First-principles data

rVV10 gives h-BN (+0.75% uniaxial strain along [1-100]) (remark: doubtful) a hole mass (harmonic mean over directions) of 1.053 m_e. PW91 gives hexagonal TaC (P6̄2m) (on the lattice of TaN) a density of states within about 0.2 eV of the Fermi level of 0.663 states/eV per atom. AM05 predicts that orthorhombic Al₂Ni₂CoNb (Amm2) has a formation energy of -0.41 eV per atom. DFT (LDA) predicts that tetragonal Zr₂Au (I4/mmm) has a density of 10.47 g/cm³, a mean distance to the nearest neighbour of 2.932 Å, a lattice constant a of 3.246 Å, a lattice constant c of 11.42 Å and a mean distance from the Au site to its 8 nearest neighbours of 2.932 Å. Experimentally, it has a = 3.28, c = 11.6 Å (C11b). DFT (PBEsol) gives monoclinic ordered Na₀.₅Li₀.₅LaSn₂O₆ (Pm) a volume of 12.8 Å³ per atom. PET-OMat-S (machine-learned potential) gives rhombohedral ZrPbO₃ (R3m) a volume of 15.0 Å³ per atom. Measurements on ZrPbO3 (Pbam) find a volume of 14.25 Å³/atom (300 K, diffraction). DFT (PBE) predicts that orthorhombic ordered CsTa₀.₅Nb₀.₅O₃ (Pmm2) (-1.2% biaxial strain in the (001) plane) (remark: doubtful) has a mean electron effective mass of 0.54 electron masses. SevenNet-l3i5 (machine-learned potential) predicts that tetragonal NiCo₄Ge₁₀ (I4/mmm) (remark: without LO-TO splitting) has a highest zone-center phonon frequency of 261 cm⁻¹. PET-OMAD-S (machine-learned potential) gives monoclinic ordered Hf₀.₅Zr₀.₂₅Ti₀.₂₅Si (Pm) (+1.6% biaxial strain in the (010) plane) a volume of 16.7 Å³ per atom. DFT (PBEsol) gives a free-standing 2D crystal of TaZrHfS₆ a work function of 5.34 eV. DFT (LDA) predicts that zinc-blende GaP (F-43m) (+2% uniaxial strain along [110]) (remark: without LO-TO splitting) has a highest zone-center phonon frequency of 368 cm⁻¹. As measured, unstrained GaP (F-43m) has a highest zone-centre phonon of 366 cm⁻¹ (300 K, infrared reflectivity). DFT (r2SCAN) predicts that orthorhombic Ni₅CoFeMn (Pmmm) has a density of states within about 0.2 eV of the Fermi level of 0.450 states/eV per atom, a spin polarisation near the Fermi level of -36.09 % and a largest spin moment on one atom of 3.482 μB.